Band gap, by material and method

skutterudite LaRu4As12
- calculated, PW91: 0.00 eV
- calculated, PBE: 0.00 eV
- calculated, r²SCAN: 0.00 eV
- calculated, rSCAN: 0.00 eV
- calculated, PBEsol: 0.00 eV
- lab: 0 eV (filled skutterudite, a metal, no gap)

A15 Cr3Si
- calculated, r2SCANh: 0.00 eV
- calculated, PBE0: 0.63 eV
- calculated, PBEsol+DMFT: 0.00 eV
- calculated, HSE06: 0.00 eV
- calculated, r²SCAN: 0.00 eV
- calculated, optB88-vdW: 0.00 eV
- calculated, PBE+D3: 0.00 eV
- calculated, GW (G0W0 from PBE): 0.00 eV
- lab: 0 eV (A15, metallic, no gap)

NaInO2 (R-3m)
- calculated, PBE0: 4.31 eV
- calculated, GW (G0W0 from PBE): 3.25 eV
- calculated, PBE: 1.92 eV
- calculated, GW (G0W0 from HSE06): 4.68 eV
- calculated, PBEsol: 1.99 eV
- calculated, r²SCAN: 2.69 eV
- calculated, HSE06: 3.59 eV
- calculated, mBJ: 4.27 eV
- lab: 3.85 eV (powder, diffuse reflectance)
- lab: 3.9 eV (powder)

Ba5In4Bi5 (P4nc)
- calculated, r2SCAN+rVV10: 0.00 eV
- calculated, r²SCAN: 0.00 eV
- lab: 0 eV (a metal, no gap)

ThNi2B2C (I4/mmm)
- calculated, r²SCAN: 0.00 eV
- lab: 0 eV (LuNi2B2C type, a metal, no gap)

tetradymite-type Sb2Te2Se (R-3m)
- calculated, PBE0: 1.10 eV
- calculated, PBE: 0.25 eV
- calculated, HSE06+D3(BJ): 0.30 eV
- calculated, GW (G0W0 from HSE06): 0.38 eV
- calculated, LDA: 0.00 eV
- calculated, PBEsol: 0.00 eV
- calculated, LAK: 0.00 eV
- calculated, r²SCAN: 0.35 eV
- lab: 0.34 eV (296 K, optical transmission)

UCoGa (P-62m)
- calculated, PBE: 0.00 eV
- calculated, optB88-vdW+SOC: 0.00 eV
- calculated, LDA: 0.00 eV
- calculated, TM: 0.00 eV
- calculated, r²SCAN: 0.00 eV
- calculated, PBEsol: 0.00 eV
- calculated, PBEsol+SOC: 0.00 eV
- lab: 0 eV (ZrNiAl type, a metal, no gap)

rhombohedral LaAlO3 (R-3c)
- calculated, GW (G0W0 from HSE06): 5.69 eV
- calculated, GW (G0W0 from PBEsol): 5.72 eV
- calculated, LAK: 4.50 eV
- calculated, GW (G0W0 from PBE): 5.83 eV
- calculated, HSE06: 5.33 eV
- calculated, revPBE: 4.08 eV
- calculated, mBJ: 4.54 eV
- calculated, PBEsol: 3.95 eV
- lab: 5.6 eV (perovskite)
- lab: 5.5 eV (rhombohedral perovskite, single crystal, 300 K, VUV optical absorption)

B20 RhGe (P213)
- calculated, rMS-RPBEl: 0.00 eV
- calculated, r²SCAN: 0.00 eV
- calculated, PBE: 0.00 eV
- calculated, SCAN: 0.00 eV
- calculated, HSE06: 0.00 eV
- calculated, LDA (VWN): 0.00 eV
- calculated, LDA: 0.00 eV
- calculated, PBEsol: 0.00 eV
- lab: 0 eV (metallic, no gap)

double perovskite Ba2ScSbO6
- calculated, GW (G0W0 from r2SCAN): 5.89 eV
- calculated, GAM: 3.25 eV
- calculated, r²SCAN: 4.19 eV
- calculated, r2SCAN+U: 4.19 eV
- calculated, TPSS: 3.59 eV
- calculated, mBJ: 4.35 eV
- calculated, LDA: 3.56 eV
- calculated, HSE06: 5.35 eV
- lab: 4.2 eV (powder, diffuse reflectance)

TiCo (Pm-3m)
- calculated, rSCAN: 0.00 eV
- calculated, LDA: 0.00 eV
- calculated, BEEF-vdW: 0.00 eV
- calculated, PBE: 0.00 eV
- calculated, r²SCAN: 0.00 eV
- calculated, MS-PBEl: 0.00 eV
- calculated, PBEsol: 0.00 eV
- calculated, GW (G0W0 from PBEsol): 0.00 eV
- lab: 0 eV (a metal, no gap)

CsHg(NO3)Cl2 (P63/mmc)
- calculated, WC: 2.78 eV
- calculated, HSE12s: 5.29 eV
- calculated, GW (G0W0 from r2SCAN): 6.07 eV
- calculated, HSE06: 4.88 eV
- calculated, CAM-B3LYP: 8.35 eV
- calculated, LAK: 3.59 eV
- calculated, r²SCAN: 3.45 eV
- calculated, PBEsol: 2.91 eV
- lab: 3.1 eV